Cd2 Mg1 Te4 Zn1 (R3m), 30% unlike-species pairs, R3m ordering; HSE06; enthalpy of formation -0.69 eV/atom
NbRuCo (P63/mmc); r2SCAN+rVV10; DOS within ~0.2 eV of E$_F$ 0.679 states/eV per atom
Be1 Hg3 Te5 Zn1 (Pm), biaxial ε$_∥$ = -3%, (001) plane; HSE06; maximum distance from Hg to its first-shell neighbors 2.800 Å; strain component in the direction normal to (001) 2.096 %
Li2 Ni1 Sr1 (Cmcm), in the unit cell of SrLi$_2$Pd; PBEsol; DOS within ~0.2 eV of E$_F$ 0.438 states/eV per atom; modulus of rigidity (Hill average) 13.29 GPa; Hill Young's modulus E$_H$ 33.10 GPa; ν$_H$ 0.245; polycrystalline longitudinal sound velocity 3.671 km/s; aggregate shear-wave velocity V$_S$ 2.132 km/s
Ni2AlIn (Pmma); HSE06; calculated energy band gap 0.00 eV
Co2PtMn (Pmmm); SOGGA (remark: not the ground state); DOS within ~0.2 eV of E$_F$ 1.573 states/eV per atom; Fermi-surface average of v$_F$ 2.183 10⁵ m/s; spin polarisation near the Fermi level 3.04 %; maximum local spin moment 1.422 μB; orbital moment of the most magnetic element 0.002 μB
KHF2 (C2/m), on the lattice of TlHF2; PBEsol; mean distance to the closest neighbouring atom 1.558 Å; average nearest-neighbor distance at the 6-coordinate K site 2.776 Å
ordered Hf$_{0.25}$Zr$_{0.75}$O$_2$ (I-42m), biaxial ε$_∥$ = -0.75%, (100) plane; HSE06+BSE; reflectivity R(λ = 589 nm) 15.64 %; refractive index at a wavelength of 589 nm 2.308
Re2 S4 Se2 Ti1 (P3m1), 2 GPa; optB88-vdW; DOS within ~0.2 eV of E$_F$ 0.632 states/eV per atom
B19 VPt (Pmma), at 5 GPa; WC; DOS within ~0.2 eV of E$_F$ 0.963 states/eV per atom; Fermi-surface average of v$_F$ 3.200 10⁵ m/s
Mn6FeGaO2 (Fm-3m); BLYP; DOS within ~0.2 eV of E$_F$ 0.569 states/eV per atom; spin polarisation near the Fermi level 0.43 %; maximum local spin moment 3.164 μB
magnesium tetraboride (MgB$_4$) (Pnma), biaxial ε$_∥$ = +1.2%, (001) plane; mBJ; m$_e$* 0.47 mₑ
Pd4B (R-3m); r2SCAN; volumetric mass density 10.47 g/cm^3; mean distance to the closest neighbouring atom 2.243 Å; a-axis lattice constant 5.582 Å; unit-cell edge length c 15.39 Å; average distance from the Pd site to the atoms in its nearest-neighbour shell 2.553 Å
C$_{18}$H$_{10}$Cl$_2$O$_2$S$_2$ (P-1), uniaxially strained by +1.5% along [100], zero transverse strain; r2SCAN+D3(BJ) (remark: doubtful); harmonic mean of the directional hole effective masses 5.230 mₑ
Ce1 Mn1 O1 Te2 (C2/m); PBEsol; enthalpy of formation -1.46 eV/atom
C$_{38}$H$_{22}$ (P2$_1$/c), 2 GPa; HSE06+D3; maximum distance from C to its first-shell neighbors 1.424 Å; volume strain ε$_V$ -12.17 %
GaAl2As3 (P3m1); HSE06; calculated energy band gap 1.91 eV
Al2 B3 In3 P8 (P222), biaxial ε$_∥$ = -1%, (010) plane; MS-B86bl (remark: doubtful); m$_e$* 0.61 mₑ
UAl3 (Pm-3m); r2SCAN (remark: not the ground state); DOS within ~0.2 eV of E$_F$ 0.656 states/eV per atom; spin polarisation near the Fermi level 39.94 %; maximum local spin moment 2.236 μB
C4 Hf1 W1 Zr2 (R-3m); LDA; calculated energy band gap 0.00 eV
Hg5MgS3Se3 (P3m1); PET-OMat-S (machine-learned potential); enthalpy of formation -0.34 eV/atom
Ta3B4 (Immm), +3% shear strain between [100] and [001]; PBEsol; DOS within ~0.2 eV of E$_F$ 0.258 states/eV per atom; E$_{strain}$ 6.135 meV/atom; τ$_{shear}$ 6.376 GPa
Mn4 Ni4 Pd1 Pt1 (P4/m); HSE06 (remark: doubtful: it relaxed to a cell whose proportions differ from the given one's by over 8%); net spin moment 2.03 μ_B/atom
C1 Ga2 N1 Y6 (P4/mmm); r2SCAN; cell volume per atom 22.1 Å³/atom
Hf2 Ni4 Si4 Zr1 (Immm), -1% uniaxial deformation along [001]; r2SCAN; DOS within ~0.4 eV of E$_F$ 0.336 states/eV per atom; E$_{strain}$ 1.369 meV/atom; axial stress under uniaxial loading (tensile positive) -3.386 GPa
Pd3PtTe6 (R3m); r2SCAN; calculated energy band gap 0.00 eV
Al6 Ge2 Mn1 (P-62m), in the unit cell of MnAl$_6$Sn$_2$; HSE06; DOS within ~0.2 eV of E$_F$ 0.316 states/eV per atom; spin polarisation near the Fermi level 0.18 %; maximum local spin moment 2.775 μB
Au3 In1 Sb2 (Cmcm), +1% uniaxial deformation along [100]; N12; cell volume per atom 23.0 Å³/atom
Cd2 Se2 Te1 Zn1 (P3m1); HSE06; calculated energy band gap 1.47 eV
molybdenum hexafluoride (MoF$_6$) (Im-3m), 6 GPa; HSE06+D3; a-axis lattice constant 5.891 Å; volumetric mass density 3.410 g/cm^3; mean distance to the closest neighbouring atom 1.807 Å; average nearest-neighbor distance at the 6-coordinate Mo site 1.807 Å [lab value: MoF6 (orthorhombic, Pnma) at ambient pressure: density 3.27 g/cm³ (237 K)]
zirconium trisulfide (ZrS$_3$) (Cmcm); rev-vdW-DF2; harmonic mean of the directional hole effective masses 1.150 mₑ [lab value: ZrS3 (P21/m): hole mass 0.49 m_e (along a, nano-ARPES)]
Cu2 Hf2 In2 S1 Se5 (Pm), +1.5% uniaxial deformation along [100]; PBEsol; E$_{strain}$ 0.519 meV/atom; axial stress under uniaxial loading (tensile positive) 0.548 GPa